hybrid DFT (HSE06) gives Sn2Zr (Cmcm) a theoretical energy band gap of 0.00 eV.

DD-r²SCANH predicts that Mg2O4Sn (P-3m1) has a theoretical energy band gap of 5.20 eV.

As measured, unstrained TeO3 (R-3c) has an optical gap of 3.1 eV (at an unstated temperature, by diffuse reflectance). r²SCAN0+SOC gives TeO3 (R-3c) (-4.5% biaxial strain in the (11-20) plane, other dimensions held) a theoretical energy band gap of 4.77 eV.

Measurements on unstrained Ga2Se3 (phase not stated) find a band gap of 1.9 eV. hybrid DFT (HSE06) gives Ga2Se3 (Pnma) (fixed Sb2Se3 cell) a theoretical energy band gap of 1.35 eV.

r²SCAN+rVV10 predicts that Ba5Sb2P2 (Cc) has a theoretical energy band gap of 0.83 eV.

r²SCAN+rVV10 predicts that AuMg3Rh2 (Cmmm) has a theoretical energy band gap of 0.00 eV.

hybrid DFT (HSE06) gives Hg2S2Te3Zn3 (Imm2) (uniaxially strained by -2% along [100]) a theoretical energy band gap of 0.58 eV.

hybrid DFT (HSE06) gives NbNi6Si (P-6m2) (on the lattice of NbNi6Ga) a theoretical energy band gap of 0.00 eV.

evGW0@r²SCAN predicts that H4NNaS4W (I-4) has a theoretical energy band gap of 4.00 eV.

AM05 gives Mg3Sc2Fe (P4/mmm) a theoretical energy band gap of 0.00 eV.

hybrid DFT (HSE06) gives Al2GaP3 (Imm2) ((001) in-plane biaxial strain of +2%) a theoretical energy band gap of 2.05 eV.

HSE06+D3 gives O (Cmcm) (P = 6 GPa) a theoretical energy band gap of 1.96 eV.

hybrid DFT (HSE06) predicts that Cu3In2O6Sc (C2/m) (fixed Cu3In2AlO6 cell) has a theoretical energy band gap of 2.69 eV.

r²SCANh gives ClI2In2Na (C2/c) a theoretical energy band gap of 2.20 eV.

WC gives Nb2Mo3 (R-3m) a theoretical energy band gap of 0.00 eV.

DD-r²SCANH gives AgBr2K (P4/nmm) a theoretical energy band gap of 4.33 eV.

DD-r²SCANH gives CsO3RbSn2 (R-3m) a theoretical energy band gap of 2.53 eV.

DFT (PBEsol) gives CdCu2GeSe3Te (Cm) (uniaxially strained by +1% along [010]) a theoretical energy band gap of 0.00 eV.

revM06 predicts that BeMgSe6Zn4 (P3m1) has a theoretical energy band gap of 4.38 eV.

optPBE-vdW predicts that Ge2HgPdY (F222) has a theoretical energy band gap of 0.00 eV.

Measurements on unstrained Ge2Hf (Cmcm) find a band gap of 0 eV (a metal, no gap). DFT (r2SCAN) predicts that ZrSi2-type Ge2Hf ((010) in-plane biaxial strain of -1.5%) has a theoretical energy band gap of 0.00 eV.

DFT (PBEsol) gives HfTi2Ru3Fe3Ge3 (Imm2) (remark: doubtful: the gap is so narrow that the bands may be crossed or inverted) a theoretical energy band gap of 0.05 eV.

As measured, In0.5Ga0.5N (alloy, wurtzite, P63mc) has a band gap of 1.75 eV (film, 295 K, optical absorption). hybrid DFT (HSE06) predicts that GaInN2 (P3m1) (P = 3 GPa) has a theoretical energy band gap of 1.55 eV.

hybrid DFT (HSE06) gives KIrS2 (R3m) a theoretical energy band gap of 2.32 eV.

In the lab, Bi2GeTe4 (R-3m) at ambient pressure shows a band gap of 0.18 eV. DFT (r2SCAN) gives Bi2GeTe4 (R-3m) (P = 1.5 GPa) a theoretical energy band gap of 0.64 eV.

In the lab, unstrained AgGaO2 (α, delafossite, R-3m) shows a band gap of 2.38 eV. hybrid DFT (HSE06) gives 3R-AgGaO2 (strained +2.25% in shear between [1-100] and [11-20]) a theoretical energy band gap of 2.03 eV.

HSE03 predicts that Cl2IK (R-3m) has a theoretical energy band gap of 3.15 eV.

As measured, MoN (P63mc) at ambient pressure has a band gap of 0 eV (a metal, no gap). vdW-DF-C09 predicts that MoN (P63/mmc) (at 6 GPa) has a theoretical energy band gap of 0.00 eV.

hybrid DFT (HSE06) gives BGaP2 (Pmc2_1) a theoretical energy band gap of 0.98 eV.

hybrid DFT (HSE06) predicts that RuSeZr (F-43m) has a theoretical energy band gap of 0.59 eV.

GW (G0W0 from HSE06) gives BeH2 (I-42d) a theoretical energy band gap of 7.73 eV.

HSEsol predicts that K2PRb (Fm-3m) has a theoretical energy band gap of 1.58 eV.